First-principles data

NiSi2P3 in Imm2, #44 by r2SCAN meta-GGA -> bulk modulus B 116 GPa, elastic shear modulus 62 GPa, Young's modulus E 158 GPa
Ca5Ge3 in I4/mcm, #140 by r2SCAN meta-GGA -> bulk modulus B 41 GPa, elastic shear modulus 31 GPa, Young's modulus E 74 GPa
hexagonal OsB2 by GGA-PBEsol -> bulk modulus B 342 GPa, elastic shear modulus 198 GPa, Young's modulus E 498 GPa [experiment: OsB2 (Pmmn): bulk modulus = 343 GPa (equation of state), Young's modulus = 410 GPa (polycrystal, nanoindentation)]
Li2CaSiO4 in I-42m, #121 by r2SCAN meta-GGA -> bulk modulus B 103 GPa, elastic shear modulus 60 GPa, Young's modulus E 151 GPa
Zr3Si2 in P4/mbm, #127 by r2SCAN meta-GGA -> bulk modulus B 138 GPa, elastic shear modulus 95 GPa, Young's modulus E 232 GPa
NaHSe in R3m, #160 by r2SCAN meta-GGA -> bulk modulus B 20 GPa, elastic shear modulus 8 GPa, Young's modulus E 21 GPa
BaZn2Ge2O7 in Cmcm, #63 by r2SCAN meta-GGA -> bulk modulus B 90 GPa, elastic shear modulus 25 GPa, Young's modulus E 69 GPa
NaBeF3 in P2_1, #4 by r²SCAN+rVV10 -> bulk modulus B 33 GPa, elastic shear modulus 15 GPa, Young's modulus E 39 GPa
Sc2Ni4PbSn in P4/mmm by r2SCAN meta-GGA -> bulk modulus B 133 GPa, elastic shear modulus 51 GPa, Young's modulus E 137 GPa
NaCdF3 in R3c, #161 by r2SCAN meta-GGA -> bulk modulus B 59 GPa, elastic shear modulus 21 GPa, Young's modulus E 57 GPa
TiS3 in P2_1/m, #11 by r²SCAN+rVV10 -> bulk modulus B 44 GPa, elastic shear modulus 27 GPa, Young's modulus E 68 GPa
NaCl-type AgI by r²SCAN+rVV10 -> bulk modulus B 43 GPa, elastic shear modulus 13 GPa, Young's modulus E 36 GPa [experiment: bulk modulus = 26 GPa (B1, 298 K, high-pressure phase, extrapolated to zero pressure, Birch-Murnaghan fit with K0' assumed 5.4, high-pressure X-ray diffraction); AgI (wurtzite, P63mc): shear modulus = 4.39 GPa (298 K, Hill average of measured single-crystal constants, ultrasonic pulse); AgI (β, P63mc): Young's modulus = 12 GPa]
B2 TiOs in Pm-3m by r2SCAN meta-GGA -> bulk modulus B 264 GPa, elastic shear modulus 147 GPa, Young's modulus E 372 GPa
Y2Be3Si9O24 in P6/m, #175 by r2SCAN meta-GGA -> bulk modulus B 143 GPa, elastic shear modulus 60 GPa, Young's modulus E 157 GPa
Rh3Te4 in C2/m, #12 by r²SCAN+rVV10 -> bulk modulus B 112 GPa, elastic shear modulus 45 GPa, Young's modulus E 120 GPa
rock-salt TaC by r2SCAN meta-GGA -> bulk modulus B 341 GPa, elastic shear modulus 232 GPa, Young's modulus E 567 GPa [experiment: bulk modulus = 344 GPa (room-temperature experiment of Brown et al. 1966), shear modulus = 221 GPa, Young's modulus = 560 GPa]